Compound; Space group; System; Functional; Remark; Result; observed
CdI2-type germanium(II) iodide; -; on the r2SCAN+rVV10 structure; PBE0; -; theoretical least direct gap 3.25 eV; band gap = 2.59 eV (optical measurement)
Nb2AlC MAX phase; -; -; PBE0; the same as without the splitting, since it is a metal in PBE0; highest phonon at Γ with LO-TO splitting 669 cm⁻¹; -
kagome Fe3Sn2; -; -; DFT-HSE06; -; volume 17.4 Å³ per atom; -
UO2; Fm-3m; -; r2SCAN+D4; -; volume 13.6 Å³ per atom; volume = 13.63 Å³/atom (diffraction)
K2Ca(CO3)2; R-3m; -; BEEF-vdW, Reuss's bound, as under hydrostatic pressure; -; bulk modulus 39 GPa; bulk modulus = 46.9 GPa (single crystal, 295 K, single-crystal and powder synchrotron XRD in a diamond anvil cell)
Li2In2GeS6; Cc; -; MS2; -; energy of formation -0.84 eV per atom; -
dolomite calcium magnesium dicarbonate; No. 148; -; HSEsol; -; theoretical band gap 7.21 eV; -
low-temperature argyrodite Ag8SnSe6; -; -; r2SCAN+rVV10; it relaxed far from the starting structure; energy of formation -0.19 eV per atom; formation enthalpy = -320.4 kJ/mol (EMF with Ag4RbI5 solid electrolyte)
rock-salt europous oxide; -; -; rev-vdW-DF2; -; "elastic constant C33 226 GPa; elastic constant C44 56.0 GPa; elastic constant C66 56.0 GPa"; C44 = 54.2 GPa (single crystal, 78 K, ultrasonic velocities)
scheelite-type strontium molybdate(VI); -; -; DFT-PBEsol; the highest of several in any direction; LO phonon at Γ 903 cm⁻¹; -
NaYTe4O10; P42/nbc; -; DFT (LDA); -; volume 15.9 Å³ per atom; volume = 16.82 Å³/atom (298 K, diffraction)
hafnium tin carbide MAX phase; -; -; HSEsol; -; energy of formation -0.90 eV per atom; -
chalcopyrite lithium indium ditelluride; No. 122; -; r2SCAN, corrected for spin-orbit coupling; -; energy of formation -0.78 eV per atom; -
cubic plumbous fluoride (PbF2); No. 225; -; revPBE; -; TO phonon at Γ 74.9 cm⁻¹; zone-centre TO phonon = 102 cm⁻¹ (fluorite, 298 K)
Heusler Mn2VAl; No. 225; -; DFT-r2SCAN; -; energy of formation -0.36 eV per atom; -
manganese(II) aluminate spinel; No. 227; -; revPBE+D3; D3 may have made this false; spin moment of Mn 3.85 μB; ordered moment = 3.58 μB (spinel, for Mn, 4.2 K, tetrahedral site, inversion 0.042, not corrected for inversion, neutron diffraction)
orthorhombic cesium samarium cadmium selenide (CsSmCdSe3); No. 63; -; DFT-r2SCAN; -; energy of formation -1.62 eV per atom; -
inverse spinel magnesium thioindate; No. 74; on the r2SCAN structure; G0W0 and the Wannier-Mott model, for the lowest exciton, which may be dark or indirect; with the binding by the Wannier–Mott model; theoretical optical gap 2.22 eV; -
hexagonal rhenium tetraboride (ReB4); No. 194; -; optB88-vdW; -; bulk modulus 303 GPa; -
orthorhombic Ba3P3O10Cl; No. 29; on the r2SCAN structure; G0W0 from HSE06; -; theoretical band gap 8.86 eV; -
monoclinic potassium silver indium selenide (K2AgIn3Se6); No. 15; -; DFT (LDA); -; volume 28.3 Å³ per atom; volume = 29.69 Å³/atom (293 K, diffraction)
bromargyrite (silver monobromide); -; on the r2SCAN structure; LC-ωPBE; -; theoretical least direct gap 8.86 eV; AgBr (phase not stated): smallest direct gap = 4.44 eV (4.2 K, exciton peak plus binding energy, optical absorption)
cubic calcium titanium trioxide; No. 221; -; revPBE+D3; -; lattice constant a 3.857 Å; a = 3.81 Å (E2_1 (perovskite type), listed as cubic, diffraction)
alpha-yttrium; -; -; revPBE+D3; -; "isotropic shear modulus 27.6 GPa; isotropic Young's modulus 67.7 GPa; isotropic Poisson's ratio 0.228; elastic constant C11 77.5 GPa; elastic constant C12 23.6 GPa; elastic constant C13 21.6 GPa"; shear modulus = 26.2 GPa (polycrystal, 298 K), Young's modulus = 66.29 GPa, Poisson's ratio = 0.258 (hcp), C11 = 77.9 GPa (hcp, single crystal, 300 K), C12 = 28.5 GPa (hexagonal, single crystal, 298 K, adiabatic), C13 = 21 GPa
aluminium arsenide (AlAs); -; -; r2SCANh; of the electrons alone, at long wavelengths; "refractive index 2.81; birefringence 0.000"; refractive index = 3.18 (near band-gap wavelength)
alpha-nickel sulphide; -; -; revTPSS; -; volume 13.4 Å³ per atom; volume = 13.71 Å³/atom (300 K, diffraction)
rock-salt PbSe; Fm-3m; -; BLYP; -; volume 32.1 Å³ per atom; volume = 28.71 Å³/atom (diffraction)
rock-salt EuS; Fm-3m; -; DFT-r2SCAN; -; volume 25.0 Å³ per atom; volume = 26.58 Å³/atom (diffraction)
ScCo2; Fd-3m; -; revPBE+D3; -; energy of formation -0.40 eV per atom; formation enthalpy = -97.49 kJ/mol, or -0.3368 eV/atom (powder, direct synthesis calorimetry)
pyrite-type osmium ditelluride; -; -; DFT-HSE06; -; theoretical band gap 0.56 eV; -
V2AlC MAX phase; P63/mmc; -; rev-vdW-DF2; -; "elastic constant C33 328 GPa; elastic constant C44 152 GPa; elastic constant C66 134 GPa"; -
cubic barium metastannate; No. 221; -; BLYP; -; "isotropic shear modulus 82.2 GPa; isotropic Young's modulus 201 GPa; isotropic Poisson's ratio 0.222; elastic constant C11 223 GPa; elastic constant C12 69.2 GPa; elastic constant C13 69.2 GPa"; shear modulus = 99.9 GPa (polycrystal, 95% dense, ultrasonic pulse-echo), Young's modulus = 244 GPa (powder, ultrasonic pulse-echo), Poisson's ratio = 0.221 (polycrystal, 95% dense, ultrasonic pulse-echo)